Calculations on In2Al3As3P2 [R3m] (at 4.5 GPa) with PBEsol+SOC yield a computed lowest direct band-gap energy E_dir of 1.529 eV.
Calculations on Cs3Ag2Cl2Br3 [I4/mmm] (-2% uniaxial strain along [110]) with AM05 yield a computed lowest direct band-gap energy E_dir of 2.482 eV.
Calculations on BSe [Fmm2, #42] with HSE06 yield a computed lowest direct band-gap energy E_dir of 3.969 eV.
Calculations on Rb4AuCl3 [Pm-3m, #221] with HSE06 yield a computed lowest direct band-gap energy E_dir of 4.319 eV.
Measurements on GaN (F-43m) find a band gap of 3.3 eV (zincblende, 0 K). With revPBE0, we obtain for zincblende GaN [F-43m, #216] a computed lowest direct band-gap energy E_dir of 3.727 eV.
With PBEsol, we obtain for MgAg2ZrSe4 [I-42m, #121] a computed lowest direct band-gap energy E_dir of 1.517 eV.
Calculations on Li3AgCl4 [R3m, #160] (+1% biaxial strain in the (0001) plane) with GW (G0W0@HSE06) yield a computed lowest direct band-gap energy E_dir of 5.543 eV.
Calculations on BaSiP2O8 [C2/m, #12] with B3LYP yield a computed lowest direct band-gap energy E_dir of 7.767 eV.
With r2SCANh, we obtain for Sc3GaN4 [Pmmn] (on the lattice of Sc3InN4) a computed lowest direct band-gap energy E_dir of 1.538 eV.
Measurements on unstrained ZrTiO4 (alloy, Pbcn) find a band gap of 3.65 eV (diffuse reflectance at room temperature). Calculations on ZrTiO4 [C2] (-3% biaxial strain in the (001) plane) with GW (G0W0@PBE) yield a computed lowest direct band-gap energy E_dir of 4.368 eV.
Calculations on SrBiBS4 [C2/m] (-2.4% biaxial strain in the (100) plane) with HSE06 yield a computed lowest direct band-gap energy E_dir of 2.545 eV.
With mBJ, we obtain for CdZn5S3Se3 [P3m1, #156] a computed lowest direct band-gap energy E_dir of 2.651 eV.
Calculations on In7AlAs8 [R3m, #160] with MS1 (remark: doubtful: the gap is so narrow that the bands may be crossed or inverted) yield a computed lowest direct band-gap energy E_dir of 0.096 eV.
Calculations on In3GaSe4 [Cmcm, #63] with HISS yield a computed lowest direct band-gap energy E_dir of 1.081 eV and a harmonic mean of the directional hole effective masses of 0.421 m0.
Calculations on InB4NAs4 [R3m, #160] with r2SCAN yield a computed lowest direct band-gap energy E_dir of 0.434 eV.
Calculations on BeHg3Se2Te2 [Pmm2, #25] with HSE06 yield a computed lowest direct band-gap energy E_dir of 0.302 eV.
When ZrO2 (P21/c) is measured, the smallest direct gap is 5.3 eV (monoclinic, electron energy loss spectroscopy). Calculations on baddeleyite (ZrO2) with PBEsol0 yield a computed lowest direct band-gap energy E_dir of 5.946 eV.
With ωB97X, we obtain for CaPbTe2 [P4/mmm] a computed lowest direct band-gap energy E_dir of 5.120 eV.
With HSE06, we obtain for KInSi [P-6m2, #187] a computed lowest direct band-gap energy E_dir of 0.951 eV.
Calculations on zincblende SiGe (at 6 GPa) with r2SCANh yield a computed lowest direct band-gap energy E_dir of 3.249 eV.
Calculations on Sr3SSe2 [Immm] with HSE06 yield a computed lowest direct band-gap energy E_dir of 3.646 eV.
Calculations on NaNO3 [Pmmn, #59] with DSH yield a computed lowest direct band-gap energy E_dir of 8.717 eV.
With HSE06, we obtain for K5AuO2Se [P4/mmm] (on the lattice of K5AuO2Te) a computed lowest direct band-gap energy E_dir of 2.719 eV.
Calculations on Sr2STe [P4/nmm, #129] with HSE06 yield a computed lowest direct band-gap energy E_dir of 2.790 eV.